Simulation summary

Q: What does evGW0 from r2SCAN give for trigonal magnesium molybdate [P3_121, trigonal]?
A: The E_g^dir (evGW₀) is 8.22 eV.
Experimentally, MgMoO4 (C2/m) has a band gap of 4.97 eV (single crystal, optical absorption edge).

Q: What does r2SCAN+rVV10 give for Ba4NI4Cl [I222]?
A: The E_f is -1.96 eV per atom.

Q: What does r2SCAN give for Cu2Te [C2/m]?
A: The atomic volume is 19.7 Å³ per atom.

Task: estimate the G0W0 with the Bethe-Salpeter equation (from r2SCAN) result for Li2TiSiO5 [P4/nmm] (remark: estimated for the indirect exciton, with the direct one at 5.12 eV).
Answer: theoretical E_g^opt (G0W0+BSE) 4.77 eV